Simulation summary

When PbSnSTe (space group Pmm2, orthorhombic) (-1.5% biaxial strain in the (001) plane) is calculated with GGA-PBE, the atomic volume is 31.4 Å³/atom. In the lab, unstrained CdIn2O4 (Fd-3m) shows a volume of 13.75 Å³/atom (diffraction). We ran GGA-PBE on cubic spinel cadmium indate (+1.6% biaxial strain in the (001) plane) and found that its atomic volume is 14.7 Å³/atom. We ran GGA-PBEsol on Zr4HfO10 (space group Immm, orthorhombic) (at 12 GPa) and found that its atomic volume is 10.3 Å³/atom. We ran GGA-PBEsol on Ag3SbO3 (space group I-43m, cubic) and found that its atomic volume is 15.3 Å³/atom. When BaSrHf2O6 (space group P4/mmm, tetragonal) (at 9 GPa) is calculated with SevenNet-0 (machine-learned potential), the atomic volume is 13.8 Å³/atom. We ran PET-OMat-S+D3(BJ) (machine-learned potential) on In8Se5S3 (space group P3m1, trigonal) and found that its atomic volume is 28.1 Å³/atom. When MoRe6Co (space group P-6m2, hexagonal) (+1% biaxial strain in the (11-20) plane) is calculated with GGA-PBEsol, the atomic volume is 14.3 Å³/atom. When SrAgSH (space group P4/nmm, tetragonal) is calculated with GGA-PBEsol, the atomic volume is 17.7 Å³/atom. When TiMo3Fe8 (space group P3m1, trigonal) (-1.5% uniaxial strain along [0001]) is calculated with EAM (force field), the atomic volume is 13.1 Å³/atom. In the lab, RuO2 (P42/mnm) shows a volume of 10.46 Å³/atom (diffraction). We ran GGA-PBEsol on RuO2 (space group Pa-3) and found that its atomic volume is 9.3 Å³/atom. We ran rev-vdW-DF2 on Ge2Bi2Se5 (space group P-3m1, trigonal) and found that its atomic volume is 26.1 Å³/atom. We ran optB88-vdW on TaMoS4 (space group R3m, rhombohedral) and found that its atomic volume is 18.8 Å³/atom.